{"compound": "KLi2FeF6", "space_group": "I4mm", "method": "r2SCAN+U", "ρ_calc [g/cc]": 2.81, "decomposition energy ΔEd (compound minus competing phases) [meV atom⁻¹]": 72}
{"compound": "WCrCa2O6", "space_group": "#12", "method": "r2SCAN", "magnetic moment [μB per atom]": 0.2}
{"compound": "K5I4", "space_group": "#12", "method": "r2SCAN+rVV10", "ρ_calc [g/cc]": 2.72, "decomposition energy ΔEd (compound minus competing phases) [meV atom⁻¹]": 57, "cohesion energy [eV/atom]": 2.61, "DOS at EF [per eV per atom]": 0.13}
{"compound": "GaLaOS2", "space_group": "#57", "method": "r2SCAN", "magnetic moment [μB per atom]": 0.0}
{"compound": "Cs2CuBr4 (cesium tetrabromocuprate)", "space_group": "#62", "method": "r2SCAN", "magnetic moment [μB per atom]": 0.0}
{"compound": "Rh6Lu2B", "space_group": "#225", "method": "r2SCAN", "average volume per atom [Å^3/atom]": 15}
{"compound": "TbMnMoO6", "space_group": "P21", "method": "a learned potential, on a structure that the potential relaxed and DFT didn't", "volume after relaxation with a machine-learning interatomic potential instead of DFT [Å^3/atom]": 12.11, "MLFF formation energy E_form of the MLFF-optimised structure without DFT re-optimisation [eV/atom]": -2.561, "energy relative to competing phases from a machine-learning potential, on a geometry optimized with the potential but not with DFT [meV atom⁻¹]": 59}
{"compound": "CuRbBr3", "space_group": "#60", "method": "r2SCAN+rVV10", "ρ_calc [g/cc]": 4.47, "decomposition energy ΔEd (compound minus competing phases) [meV atom⁻¹]": 12, "cohesion energy [eV/atom]": 2.94}
{"compound": "Fe2O3 (ferric oxide)", "space_group": "#5", "method": "r2SCAN+U", "stabilisation energy of non-collinear magnetic order with respect to the lowest-energy collinear order [meV per magnetic atom]": 0.0, "stabilisation energy of non-collinear magnetic order at fixed crystal structure [meV per magnetic atom]": 0.0, "energy lowering from the most stable planar or collinear to a non-coplanar spin structure [meV per magnetic atom]": 0.0, "energy gain of the lowest magnetic state found (collinear or noncollinear) over the trial's own order [meV per magnetic atom]": 0.0, "net magnetisation per magnetic atom with non-collinear spins allowed [μ_B]": 1.25, "magnetization allowing for noncollinear spins [T]": 0.53}
{"compound": "RhFeAs", "space_group": "#62", "method": "r2SCAN", "E_form [eV/atom]": -0.2}
{"compound": "VTi2FeO7", "space_group": "#9", "method": "r2SCAN+U", "largest site-resolved magnetic moment [μ_B]": 3.38, "spontaneous magnetization [T]": 0.00, "E(lowest non-FM order) − E(FM) [meV per magnetic atom]": -10}
{"compound": "Cr3WB4", "space_group": "#44", "system": "ISPIN = 1", "method": "PBE", "bulk modulus B [GPa]": 310}
{"compound": "LiOH (lithium hydroxide)", "space_group": "#129", "method": "r2SCAN+rVV10", "exfoliation energy [meV/Å^2]": 20.1}
{"compound": "MgLiSbO4", "space_group": "#13", "method": "PBE", "magnetic moment [μB per atom]": 0.0}
{"compound": "AuLaTe", "space_group": "#189", "method": "PBE", "average volume per atom [Å^3/atom]": 31}
{"compound": "Cd2Au4Sm", "space_group": "#139", "method": "r2SCAN", "remark": "4f moments left out", "magnetic moment [μB per atom]": 0.0}
{"compound": "Al2Y2C3", "space_group": "#166", "method": "r2SCAN+D3", "magnetic moment [μB per atom]": 0.0}
{"compound": "GdKCs2I6", "space_group": "#14", "method": "PBE", "E_form [eV/atom]": -1.5}
{"compound": "NaAsSeS", "space_group": "#9", "method": "r2SCAN", "average volume per atom [Å^3/atom]": 25}
{"compound": "RhSr2SbO6", "space_group": "#14", "method": "PBE", "average volume per atom [Å^3/atom]": 13}
{"compound": "MgSnO6H6", "space_group": "#146", "experiment": "MgSnO6H6 (schoenfliesite, Pn-3): density 3.483 g/cm³", "method": "r2SCAN+rVV10", "ρ_calc [g/cc]": 3.52, "cohesion energy [eV/atom]": 4.15}
{"compound": "V2CsO5", "space_group": "#59", "method": "r2SCAN", "largest site-resolved magnetic moment [μ_B]": 0.40, "spontaneous magnetization [T]": 0.09, "E(lowest non-FM order) − E(FM) [meV per magnetic atom]": 0.0}
{"compound": "Ni2Sc2Ge", "space_group": "#71", "method": "r2SCAN", "bulk modulus B [GPa]": 126}
{"compound": "KV(SO4)2", "space_group": "R-3", "method": "r2SCAN+U", "theoretical band gap Eg [eV]": 1.7}
{"compound": "C5H2N3Cl", "space_group": "#1", "method": "PBE+D3", "theoretical Eg^dir [eV]": 3.00}
{"compound": "antifluorite diberyllium boride", "experiment": "density 1.89 g/cm³ (theoretical density)", "method": "PBE", "ρ_calc [g/cc]": 2.01, "cohesion energy [eV/atom]": 4.53, "DOS at EF [per eV per atom]": 0.25}
{"compound": "cubic FeCsO2", "method": "r2SCAN", "E_form [eV/atom]": -1.8}
{"compound": "VCuO3", "space_group": "#12", "method": "r2SCAN", "E_form [eV/atom]": -1.9}
{"compound": "CuBaLi3Se3", "space_group": "#25", "method": "HSE06", "theoretical band gap Eg [eV]": 2.0}
{"compound": "CdBr2 (cadmium bromide)", "space_group": "#166", "method": "HSE06+D3", "average volume per atom [Å^3/atom]": 33}
{"compound": "YbMg2Sb2", "space_group": "P-3m1", "experiment": "volume 28.24 Å³/atom (diffraction)", "method": "PBE", "average volume per atom [Å^3/atom]": 28}
{"compound": "FeTiO3 (iron(II) titanate)", "space_group": "#1", "experiment": "FeTiO3 (trigonal, R-3): formation enthalpy -1237.6 kJ/mol (298 K)", "method": "r2SCAN+U+rVV10", "E_form [eV/atom]": -2.6}